Calculated properties

We ran DFT-HSE06 on VCuI2H (space group P2/m, monoclinic) (remark: doubtful: differences from other cells or methods may come from unequal k-meshes, smearings or other settings) and found that its largest single-site spin moment (m_max) is 1.939 μB.
We ran DFT-r2SCAN on ordered Hf0.5Zr0.5O2 (space group Pmmn, orthorhombic) (-1.5% isotropic strain within the (001) plane) and found that its maximum distance from O to its first-shell neighbors is 2.055 Å and its out-of-plane strain ε_⊥ for the (001) orientation is 0.702 %.
We ran DFT-r2SCAN on half-Heusler TiPtSn (space group F-43m, cubic) and found that its atomic volume is 20 Å³/atom. Experimentally, it has a volume of 19.48 Å³/atom (diffraction).
When Li3Ni4NbO8 (space group C2/m, monoclinic) (in the ferromagnetic phase) is calculated with DFT-PBE, the N(E) within ~0.4 eV of E_F is 0.275 states/eV per atom, the spin polarisation near the Fermi level is -8.68 % and the largest single-site spin moment (m_max) is 1.519 μB.
We ran r2SCAN+D3(BJ)-ATM on Ga2NAs (space group R3m) (+0.75% shear strain between [11-20] and [0001]) and found that its calculated energy band gap is 0.0 eV.
When CdCoO2 (space group Pmc21, orthorhombic) (magnetic moments reversed on every other (100) plane) is calculated with DFT-PBE (remark: doubtful: it includes the strain energy of another functional's geometry), the energy relative to the ferromagnetically initialized state is -65.30 meV per Co atom.
When antifluorite Mg2Sn (keeping the Mg2Pb lattice) is calculated with DFT-HSE06 (remark: doubtful: the gap is so narrow that the bands may be crossed or inverted), the calculated direct gap E_g,dir is 1.903 eV. As measured, unstrained Mg2Sn (Fm-3m) has a smallest direct gap of 1.2 eV.
We ran PBE+D4 on Al4Sb3Bi (space group P-4m2, tetragonal) and found that its bulk elastic modulus is 51 GPa.
We ran DFT-r2SCAN on TaNbW2O8 (space group Pm) (+3% uniaxial strain along [001]) and found that its maximum distance from Nb to its first-shell neighbors is 2.080 Å and its average transverse strain is -1.232 %.
When MoSSe (space group P3m1) (+1.5% biaxial strain in the (0001) plane) is calculated with PBE+D3(BJ), the electron effective mass m* is 0.59 m₀.
We ran MACE-MPA-0 (machine-learned potential) on PtNiAl3 (space group P3m1) and found that its elastic stiffness c44 is 79.65 GPa.
When TaCrN2 (space group Pmm2) is calculated with DFT-PBEsol, the density ρ is 11.62 g/cm3, the ⟨d_NN⟩ is 2.110 Å, the a-axis length is 2.749 Å, the length of lattice vector b is 2.812 Å, the length of lattice vector c is 4.826 Å and the average Ta-site bond length (6 nearest neighbors) is 2.145 Å.
We ran DFT (LDA) on MnSiN2 (space group Pna21, orthorhombic) and found that its hole eff. mass (directional harmonic avg.) is 1.233 m₀ and its largest single-site spin moment (m_max) is 4.271 μB.
We ran DFT-r2SCAN on LiCo2C2O7 (space group Cc, monoclinic) and found that its largest single-site spin moment (m_max) is 2.860 μB.
We ran DFT-PBE on B2PN (space group P-4m2, tetragonal) (at p = 2 GPa) and found that its lowest zone-center optical phonon frequency (negative if imaginary) is 411.5 cm-1.
When Sn3HfF10 (space group Pmmm) (at 3 GPa) is calculated with DFT-PBE, the a-axis length is 3.738 Å, the length of lattice vector b is 6.749 Å, the length of lattice vector c is 7.499 Å, the density ρ is 6.360 g/cm3, the ⟨d_NN⟩ is 2.312 Å and the shortest bond length from Hf to its first coordination sphere is 2.063 Å.
When vacancy-ordered double perovskite Rb2SnCl6 (uniaxially strained by -1.5% along [110]) is calculated with DFT-PBEsol (remark: without LO-TO splitting), the ω_max(Γ) is 303 cm-1. Experimentally, Rb2SnCl6 (Fm-3m) has a highest zone-centre phonon of 318 cm⁻¹ (at room temperature, by Raman spectroscopy, on small crystals).
When LuScSi2O7 (space group C2) is calculated with DFT-PBEsol (remark: doubtful: it includes the strain energy of another functional's geometry), the enthalpy of formation is -3.3 eV/atom.
We ran SCAN on a free-standing 2D crystal of MnBiSbTe4 and found that its net spin moment is 0.7 μB/atom.
When Cu2InGaSe4 (space group I-4) is calculated with DFT (LDA), the atomic volume is 23 Å³/atom.
We ran SevenNet-0 (machine-learned potential) on FeCoPdMn (space group Pmmm, orthorhombic) (remark: doubtful: it relaxed to a cell whose proportions differ from the given one's by over 8%) and found that its enthalpy of formation is 0.0 eV/atom.
We ran SevenNet-0 (machine-learned potential) on chalcopyrite CuInSe2 (space group I-42d) (+0.75% biaxial strain in the (001) plane) and found that its strain-induced change in total energy is 0.383 meV atom⁻¹ and its average in-plane stress (tensile positive) is 0.314 GPa.
We ran DFT-PBE on ErS (space group F-43m, cubic) and found that its N(E) within ~0.2 eV of E_F is 3.745 states/eV per atom, its average Fermi velocity is 0.463 10⁵ m/s, its spin polarisation near the Fermi level is -83.23 %, its largest single-site spin moment (m_max) is 2.322 μB and its E − E_rocksalt is 365.2 meV atom⁻¹.
We ran PW91 on cubic ScN (biaxially strained by +4.5% in the (001) plane, cell otherwise fixed) and found that its calculated energy band gap is 0.0 eV. In experiments on unstrained ScN (Fm-3m), the band gap is 0.9 eV.